Compound; Space group; System; Method; Remark; Highest optical phonon frequency at Γ [cm⁻¹]; measured
GaAuTe2; I-42d, No. 122; -; AM05; without LO-TO splitting; 205; -
PbIn2Cl6; R3, No. 146; at the lattice parameters of In2PbBr6; DFT (r2SCAN); without LO-TO splitting; 259; -
ordered Mg0.5Zn0.5KF3; Fm-3m, No. 225; at the lattice parameters of MgZnTl2F6; DFT (PBEsol); without LO-TO splitting; 470; -
SrC6; R-3m, No. 166; -; DFT (LDA); without LO-TO splitting; 1502; SrC6 (P63/mmc): highest zone-centre phonon = 1501 cm⁻¹ (polycrystal, Raman)
Sc2NO; R-3m, No. 166; -; DFT (PBEsol); without LO-TO splitting; 544; -
GdZn2Al2; I4/mmm; -; DFT (r2SCAN); without LO-TO splitting; 296; -
Ni4PtMn; Cmmm, No. 65; -; DFT (r2SCAN); without LO-TO splitting; 265; -
InAl3AsBi3; Amm2, No. 38; -; PET-MAD-S 1.6 (machine-learned potential); without LO-TO splitting; 321; -
InAl4P3As2; R3m; at 1.5 GPa; DFT (r2SCAN); without LO-TO splitting; 473; -
TaB2; P6_3/mmc, No. 194; -; HISS; without LO-TO splitting; 932; -
AgBS2; C2/c; -3% biaxial strain in the (001) plane, other dimensions held; r²SCAN+D3(BJ); "doubtful: it relaxed to a cell whose proportions differ from the given one's by over 8%; without LO-TO splitting"; 822; -
TaHf3O; Pm-3m, No. 221; +1.5% uniaxial deformation along [110]; DFT (PBEsol); without LO-TO splitting; 516; -
InCuNO; Pmc2_1, No. 26; -; MACE-MPA-0 (machine-learned potential); without LO-TO splitting; 467; -
In4Ga2As3Sb3; P3m1; +1% uniaxial strain along [1-100], other dimensions held; DFT (r2SCAN); without LO-TO splitting; 244; -
Pt2ScLa; Amm2, No. 38; at the lattice parameters of LaYPt2; DFT (PBEsol); without LO-TO splitting; 156; -
RuZr2Si2; Immm, No. 71; -; PET-OMat-S (machine-learned potential); without LO-TO splitting; 422; -
Hg2Zn3SSe4; R3m; +3.6% biaxial strain in the (11-20) plane; DFT (r2SCAN); without LO-TO splitting; 286; -
GaIn4N5; Imm2; -; PET-OMat-S+D3(BJ) (machine-learned potential); without LO-TO splitting; 608; -
Zn3Pt2Sc; P6/mmm, No. 191; +1% (0001) biaxial strain, out-of-plane dimension fixed; DFT (r2SCAN); without LO-TO splitting; 278; -
chalcopyrite InAgS2; I-42d, No. 122; -; DFT (r2SCAN); without LO-TO splitting; 324; -
ZnHg2Se3; P3m1, No. 156; at p = 4 GPa; SOGGA; without LO-TO splitting; 236; -
MoPt2Ni; P4/mmm; -; DFT (PBEsol); without LO-TO splitting; 192; -
YKS2; R-3m, No. 166; -; DFT (r2SCAN); without LO-TO splitting; 274; -
GaBP2; P3m1, No. 156; biaxially strained by -1.5% in the (0001) plane; hybrid DFT (HSE06); without LO-TO splitting; 765; -